Computed values

GeMoO4 (P2/c); DFT (r2SCAN); bulk elastic modulus 244 GPa
CaCuO2 (C2); r2SCAN+U; bulk elastic modulus 90 GPa; vs experiment: CaCuO2 (P4/mmm): bulk modulus 96 GPa
tetragonal indium(II) telluride (I4/mcm); r2SCAN+rVV10; bulk elastic modulus 25 GPa; vs experiment: bulk modulus 28.7 GPa (high-pressure diffraction)
Ti6V9Al (Pm-3m); DFT (r2SCAN); bulk elastic modulus 124 GPa
InTi2Se4 (Fd-3m); DFT (r2SCAN); bulk elastic modulus 68 GPa
CaMg6V5O12 (Cm); r2SCAN+U; bulk elastic modulus 167 GPa
Mg5Ni2O8 (P-3m1); DFT (r2SCAN); bulk elastic modulus 102 GPa
Co4B6O13 (I-43m); r2SCAN+U; bulk elastic modulus 197 GPa